Calculated properties

Sn₃Ru₄Gd (Im3̄m)
functional: r2SCAN
formation energy: -0.24 eV/atom

PdGeF8 (Imm2)
functional: HSE06
formation energy: -1.79 eV/atom

Zn₃Cs₂O₄ (C2/c)
functional: HSE06
formation energy: -1.38 eV/atom

Zn₂Ni₃La (P6/mmm)
functional: r2SCAN
formation energy: -0.34 eV/atom

Ti4AlCO2 (P63/mmc)
functional: r2SCAN
formation energy: -1.76 eV/atom

VRb₂F₆ (C2/m)
functional: r2SCAN+U
formation energy: -3.17 eV/atom

SiC₂F₅ (P1̄)
functional: r2SCAN+rVV10
formation energy: -2.39 eV/atom

Na5Co2S4Br (I4mm)
functional: r2SCAN
formation energy: -1.12 eV/atom

ZnLi₄S₃ (P3m1)
functional: r2SCAN
formation energy: -1.28 eV/atom

Ni₁₇Lu₂ (R3̄m)
functional: r2SCAN
formation energy: -0.17 eV/atom

Au₂LiAs (C2)
functional: r2SCAN
formation energy: -0.34 eV/atom

Ta₄Sc₃La₂N₁₁ (C2/m)
functional: PBE
formation energy: -1.45 eV/atom

Hg₃AuY₄ (P4/mmm)
functional: r2SCAN
formation energy: -0.67 eV/atom

NiCoMnMg (F4̄3m)
functional: r2SCAN
formation energy: -0.04 eV/atom

TmO(OH) (Pmn21)
functional: optB86b-vdW
formation energy: -2.81 eV/atom

SbSI (I4̄)
functional: r2SCAN
formation energy: -0.33 eV/atom
observed: SbSI (phase not stated): formation enthalpy -25.4 kcal/mol (vapour pressure measurement)

fluorite-type CoSi₂ (Fm3̄m)
functional: r2SCAN
formation energy: -0.40 eV/atom
observed: formation enthalpy -98.7 kJ/mol, or -0.341 eV/atom (powder, 298 K, Knudsen effusion mass spectrometry)

InPdNa (P4/nmm)
functional: r2SCAN
formation energy: -0.37 eV/atom

OsTiY (P4/nmm)
functional: PBE
formation energy: -0.32 eV/atom

Cu2NiMn3O8 (R-3m)
functional: r2SCAN
formation energy: -1.61 eV/atom

C₃H₄O₂Se (P1̄)
functional: r2SCAN+rVV10
formation energy: -0.38 eV/atom

CrNiBr₄ (Pc)
functional: r2SCAN+U+rVV10
formation energy: -0.80 eV/atom

V₂O₄F (C2/c)
functional: r2SCAN
formation energy: -2.63 eV/atom

MnLiGe (P6₃/mmc)
functional: r2SCAN
formation energy: -0.30 eV/atom